Formula; Symmetry; Theory; Remark; E_f [eV atom⁻¹]; lab value
ordered In0.25Ga0.75Se; P3m1; r2SCAN+D3(BJ); doubtful: it includes the strain energy of another functional's geometry; -0.7; -
Au9InSnSb; P4mm; DFT (PBE); -; 0.0; -
ordered Ta0.5Nb0.5P; P-3m1; DFT (PBEsol); -; -0.8; -
PtNi3Si4; Pmc21; DFT (PBEsol); doubtful: it includes the strain energy of another functional's geometry; -0.6; -
Sr2ZrHfO6; P4mm; r2SCAN+rVV10; -; -3.6; -
MgO; F-43m; r2SCAN meta-GGA; -; -2.9; MgO (phase not stated): formation enthalpy -601.7 kJ/mol (298 K, macrocrystalline)
La2GeSiO7; Cm; MACE-MPA-0+D3(BJ) (machine-learned potential); -; -3.1; -
spinel cadmium aluminum oxide; Fd-3m; SCAN; doubtful: it includes the strain energy of another functional's geometry; -2.8; formation enthalpy -1917 kJ/mol (298 K, Kubaschewski's thermochemical tables)
sinoite (disilicon dinitride oxide); -; DFT (PBEsol); -; -1.7; formation enthalpy -925 kJ/mol, or -1.917 eV/atom (sinoite, 298.15 K)
GeTa2C2Sn; P3m1; LAK; doubtful: it includes the strain energy of another functional's geometry; 0.4; -
Nb3PtSi4; Pm; DFT (PBEsol); -; -0.5; -
ordered InP0.2As0.8; I-4m2; MACE-MPA-0 (machine-learned potential); -; -0.2; -
LiTi2N3; Cmcm; revPBE; doubtful: it includes the strain energy of another functional's geometry; -1.3; -
Zr2TiSnS8; C2/c; r2SCAN+rVV10; doubtful: it includes the strain energy of another functional's geometry; -1.4; -
AlB2N2Sb; Cm; DFT (PBEsol); -; -0.5; -
La2NiLiSb4; P-4m2; DFT (PBE); -; -0.8; -
ordered MoS1.5Se0.5; P-3m1; PBE+D3(BJ); -; -0.9; -
YScAl2O6; Imm2; DFT-LDA; doubtful: it includes the strain energy of another functional's geometry; -3.6; -
Eu2TiNi3; P-3; PBE+U; -; -0.1; -
cubic CsPbF3; Pm-3m; DFT (PBEsol); -; -2.5; -
Ta2MoVC4; R-3m; DFT (PBEsol); -; -0.4; -
PrMn2C2; Fddd; DFT (PBE); -; -0.2; -
Ca2ZrSnO6; Amm2; SevenNet-l3i5 (machine-learned potential); -; -2.6; -
NaBiHf2O6; P4mm; MACE-MPA-0 (machine-learned potential); -; -2.8; -
t-hafnium dioxide; -; revPBE; doubtful: it includes the strain energy of another functional's geometry; -3.2; HfO2 (monoclinic, P21/c): formation enthalpy -1144.7 kJ/mol (298 K)
Na2TaNbO6; Pm; DFT (PBE); doubtful: it includes the strain energy of another functional's geometry; -2.6; -
NbReS2Te2; Pmn21; rev-vdW-DF2; -; -0.5; -
CaHg2Sb2; I4/mmm; DFT-LDA; doubtful: it relaxed to a cell whose proportions differ from the given one's by over 8%; -0.3; -
Ta2Se5; Pmm2; DFT (PBEsol); doubtful: it includes the strain energy of another functional's geometry; -0.3; -
InGaSSe; P-6m2; DFT-LDA; -; -0.5; -
Rb4HfPtBr12; P-3m1; DFT (PBEsol); -; -1.5; -
InAlZnO4; R3m; DFT-LDA; -; -2.3; -